* Pd₃TeSe [R3]: HSE06 hybrid DFT volume 20.0 Å³ per atom
* Ti₂CN₄ [P3̄m1]: SCAN+rVV10 volume 10.4 Å³ per atom
* RuRhP [F4̄3m]: BLYP volume 15.2 Å³ per atom
* Ga6AlP5As2 [R3m]: r2SCAN meta-GGA volume 21.0 Å³ per atom
* SrZn₂Ga [R3̄m]: DFT (PBEsol) volume 22.1 Å³ per atom
* Y₂Cu₂GeSn [P3m1]: HSE06 hybrid DFT volume 20.3 Å³ per atom
* post-perovskite MgGeO3 [Cmcm], -1% biaxial strain in the (100) plane: CHGNet 0.3.0 (machine-learned potential) volume 9.4 Å³ per atom [observed: unstrained MgGeO3 (C2/c): volume 10.88 Å³/atom (293 K, diffraction)]
* brownmillerite Sr2In2O5 [Ima2], -2.4% biaxial strain in the (100) plane: r2SCAN meta-GGA volume 15.2 Å³ per atom [observed: unstrained Sr2In2O5 (Ima2): volume 15.46 Å³/atom (diffraction)]
* BaGaBO₃F₂ [P6₃/m]: r²SCAN+D4 volume 12.3 Å³ per atom [observed: volume 12.54 Å³/atom (diffraction)]
* Hf₂SSeTe₂ [P3m1]: rVV10 volume 27.8 Å³ per atom
* GaSe [Fm-3m]: OFR2 volume 20.0 Å³ per atom [observed: GaSe (P63/mmc): volume 24.24 Å³/atom (diffraction)]
* cubic antiperovskite Ca₃SnO: r²SCAN+D3(BJ) volume 22.0 Å³ per atom [observed: volume 22.59 Å³/atom (diffraction)]
* ZrNi₄In [F4̄3m]: DFT-LDA volume 12.8 Å³ per atom
* Mg₂CuPt₃Zn₆ [Imm2]: r2SCAN meta-GGA volume 15.8 Å³ per atom
* VIr₂Zn [P4/mmm]: DFT-LDA volume 13.2 Å³ per atom
* SnO2 [Pbca]: MACE-MPA-0 (machine-learned potential) volume 11.3 Å³ per atom [observed: SnO2 (P42/mnm): volume 11.97 Å³/atom (diffraction)]